Simulation summary

[r2SCAN] TaNbSb2 [Imm2, orthorhombic]: modulus of rigidity (Hill average) = 53.13 GPa, E_Hill = 141.3 GPa, Voigt-Reuss-Hill Poisson ratio ν_VRH = 0.330, isotropic aggregate VP = 4.546 km s⁻¹, transverse elastic wave velocity in the polycrystal = 2.290 km s⁻¹, Debye temperature from elastic constants = 276.2 K
[PET-MAD-S 1.6 (machine-learned potential)] wurtzite zinc sulphide: modulus of rigidity (Hill average) = 33.11 GPa, E_Hill = 86.65 GPa, C11 = 122.0 GPa, C12 = 56.35 GPa, C13 = 45.04 GPa, C33 = 142.5 GPa [measured: shear modulus 33.3 GPa (single crystal), Young's modulus 87.3 GPa (single crystal), C11 124 GPa (wurtzite (2H), single crystal, 298 K), C12 59 GPa (single crystal, ultrasonic), C13 45 GPa (wurtzite (2H), single crystal, 298 K), C33 140 GPa (single crystal, ultrasonic)]